crystal	space group	case	functional	remark	theoretical bandgap energy [eV]	experiment
monoclinic LiAs	P2_1/c, monoclinic	-	WC	-	0.30	-
monoclinic SnTaSSe3	Pm, monoclinic	2D slab, 4 monolayers	HSEsol	-	0.00	-
La3Ba	-	(11-20) surface slab, roughly 11 Å in thickness, outermost Ba sites occupied by Ca	HSE06	-	0.00	-
tetragonal ZnCoY2(110) surface	P4/mmm, tetragonal	d_slab = 9.6 Å	PBEsol	-	0.00	-
hexagonal SnCu2Zr(10-10) surface	P6_3/mmc, hexagonal	d_slab = 11.1 Å	HSE12s	-	0.00	-
MgYAuAg	-	(110) film, about 7 Å thick, with Cu for the outermost Ag	HSE06	-	0.00	-
trigonal In2Au5Sb2(11-20) surface	P-3m1, trigonal	d_slab = 6.1 Å	HISS	-	0.00	-
tetragonal Ir2Mg2Si	P4/mbm, tetragonal	-	r²SCAN	-	0.00	-
monoclinic MoWSnSe6	Cm, monoclinic	-	LDA	-	0.00	-
Al3Cr	-	(0001) surface slab, roughly 9 Å in thickness, outermost Al sites occupied by In	HSE12s	-	0.00	-
cubic AgPdZrMg(110) surface	F-43m, cubic	d_slab = 18.6 Å	HSE06	-	0.00	-
tetragonal RuTa8	I4/mmm, tetragonal	-	HISS	-	0.00	-
cubic AlCuPtMn(110) surface	F-43m, cubic	d_slab = 4.2 Å	r²SCAN	-	0.00	-
rhombohedral SiP	R-3m, rhombohedral	-	HISS	-	1.48	SiP (Cmc21): band gap 1.71 eV
Ca2SF2	P-3m1	(11-20) surface, 9.7 Å film	HISS	-	4.30	-
BiNa2Fr	-	(010) surface slab, slab thickness of about 8 Å, indexed in the ordered cell, Na atoms nearest the surface replaced with K	PBEsol	doubtful: the gap is so narrow that the bands may be crossed or inverted	0.05	-
monoclinic Ni5CoRh4(100) surface	C2/m, monoclinic	d_slab = 19.1 Å	r²SCAN	-	0.00	-
monoclinic LaBS3(100) surface	P2_1/m, monoclinic	d_slab = 5.0 Å	HSE06	-	2.78	bulk LaBS3 (Pna21): band gap 3.18 eV
tetragonal SnHgCs2Te4(100) surface	I-42m, tetragonal	d_slab = 4.5 Å	PBEsol	-	1.47	-
BaVSn2F8	P-1	(010) surface, 11.0 Å film	HSE06	-	2.20	-
monoclinic MnCO3	P2/c, monoclinic	-	HSE06	not the ground state	4.91	-
rhombohedral ordered RhPSe0.25S0.75	R3, rhombohedral	-	HSE06	-	2.17	-
AlGa3Ba	-	(100) surface slab, ca. 11 Å thick	HISS	-	0.00	-
MgCN2	Pnma	(010) surface, 4.9 Å film	HSE06	-	4.32	-
Mg2RuIn	P63/mmc	(0001) surface, 12.5 Å film	rev-vdW-DF2	-	0.00	-
rhombohedral ScYO2(11-20) surface	R-3m, rhombohedral	d_slab = 10.6 Å	HSE12s	-	0.00	-
monoclinic CuYSTe	P2_1/c, monoclinic	-	PBEsol	-	0.48	-
TaWReS6	Cm	sheet, 1 layer	HSE12s+SOC	-	1.48	-
Cu2In2Sb	C2/m	(100) surface, 17.2 Å film	HSE06	-	0.00	-
tetragonal Rh2FeTi3(101) surface	P4/mmm, tetragonal	d_slab = 8.4 Å	PBEsol	-	0.00	-
monoclinic Al2InP2As(010) surface	Cm, monoclinic	d_slab = 10.0 Å	HSEsol	-	1.70	-
W5As4	-	(110) surface slab, roughly 14 Å in thickness, outermost As sites occupied by Bi	PBEsol	-	0.00	-